PBE predicts that MoSiAs in P4/nmm (remark: without LO-TO splitting) has a top optical phonon of 436 cm⁻¹. PET-MAD-S 1.6 (machine-learned potential) gives TaAlCN in P3m1 a bulk modulus of 203 GPa. PBEsol predicts that Al2PAs in P3m1 (-2.4% biaxial strain in the (11-20) plane) has a hole mass (harmonic mean over directions) of 0.347 m_e, an energy relative to the unstrained cell of 12.17 meV/atom and a mean in-plane stress, positive in tension of -3.680 GPa. PBEsol gives PtPbSeTe in R3m a lowest optical phonon at the zone centre (negative if imaginary) of 30.83 cm⁻¹. PBEsol gives Mg4SiGe in P4/mmm a density of 2.578 g/cm³, a mean distance to the nearest neighbour of 2.743 Å, a mean distance from Si to its 8 nearest neighbours of 2.742 Å and a mean distance from Ge to its 8 nearest neighbours of 2.750 Å. PBE gives cubic Laves phase LaPt2 a volume of 20.3 Å³ per atom. When it is measured, the volume is 19.43 Å³/atom (diffraction). PBE predicts that wurtzite ZnO in P63mc (+1.2% equibiaxial strain in (0001)) has a volume of 12.4 Å³ per atom. In the lab, unstrained ZnO (P63mc) shows a volume of 11.90 Å³/atom (298 K, diffraction). GW (G0W0 from PBE) predicts that zinc-blende ZnSe in F-43m (at 2 GPa) has a theoretical smallest direct gap of 2.532 eV. In the lab, ZnSe (F-43m) at ambient pressure shows a band gap of 2.7 eV (bulk). PET-MAD-S 1.6 (machine-learned potential) gives tantalum phosphide (TaP) in P63/mmc a volume of 15.6 Å³ per atom. PBEsol gives 2H-AlN (+1% equibiaxial strain in (10-10)) a hole mass (harmonic mean over directions) of 0.646 m_e, a shear modulus (Hill average) of 119.2 GPa, a Young's modulus (Hill average) of 296.1 GPa, an energy relative to the unstrained cell of 2.525 meV/atom and a mean in-plane stress, positive in tension of 3.901 GPa. As measured, unstrained AlN (P63mc) has a shear modulus of 130 GPa (polycrystal, ultrasonic) and a Young's modulus of 340 GPa (ceramic, 98% AlN). PBEsol gives magnesium zinc oxide (MgZnO2) in R-3m (uniaxial [1-100] strain of -1.6%) (remark: without LO-TO splitting) a top optical phonon of 540 cm⁻¹. PBEsol predicts that lithium nickel silicide (LiNi2Si) in Fm-3m has a density of 6.157 g/cm³, a mean distance to the nearest neighbour of 2.372 Å, a lattice constant a of 5.478 Å and a mean distance from the Si site to its 8 nearest neighbours of 2.372 Å. PBEsol predicts that PdAuInSb in P3m1 has a bulk modulus of 108 GPa. PBEsol gives WVCS in R3m an elastic constant C13 of 181.8 GPa, an elastic constant C33 of 358.0 GPa, an elastic constant C44 of 69.45 GPa, a Drude plasma energy (mean over directions) of 5.468 eV, a Drude plasma energy (in the basal plane) of 5.292 eV and a Drude plasma energy (along c) of 5.805 eV. PBEsol gives lead hydride (PbH2) in P42/mnm a density of 7.527 g/cm³, a mean distance to the nearest neighbour of 2.209 Å, a lattice constant a of 4.945 Å, a lattice constant c of 3.774 Å and a mean distance from the Pb site to its 6 nearest neighbours of 2.259 Å. PET-OMAD-S (machine-learned potential) gives Si-I (at 4 GPa) a bulk modulus of 104 GPa. As measured, Si (Fd-3m) at ambient pressure has a bulk modulus of 98.8 GPa (isothermal). PBEsol gives PtAu in P4/mmm a density of 20.39 g/cm³, a mean distance to the nearest neighbour of 2.798 Å, a lattice constant a of 2.798 Å, a lattice constant c of 4.079 Å and a mean distance from the Au site to its 12 nearest neighbours of 2.827 Å. r2SCAN gives LiC in Immm (at 4 GPa) a theoretical band gap of 3.58 eV. optB88-vdW predicts that ZrNCl in R-3m (at 3 GPa) has a volume of 16.5 Å³ per atom. As measured, ZrNCl (R-3m) at ambient pressure has a volume of 17.29 Å³/atom (diffraction). PBE gives Pb4SeS3 in Pm-3m (remark: doubtful: it includes the strain energy of another functional's geometry) an energy of mixing from PbSe and PbS in the Fm-3m structure of 9.864 meV/atom. PBEsol predicts that molybdenum boride (MoB) in P-6m2 has a resistivity times mean free path, ρλ (in the basal plane) of 6.442 10⁻¹⁶ Ω m² and a resistivity times mean free path, ρλ (along c) of 3.832 10⁻¹⁶ Ω m². Tersoff (force field) gives GeSi3 in P-4m2 (+3% [110]/[001] shear strain) an energy relative to the unstrained cell of 4.005 meV/atom and a shear stress of 2.082 GPa. PW91 predicts that cesium niobium fluoride (CsNbF6) in R-3 (remark: doubtful) has a mean electron mass of 7.00 electron masses. GW (G0W0 from PBE) gives AlBN2 in P-4m2 (+4.5% [001]/[100] shear strain) a theoretical smallest direct gap of 4.548 eV.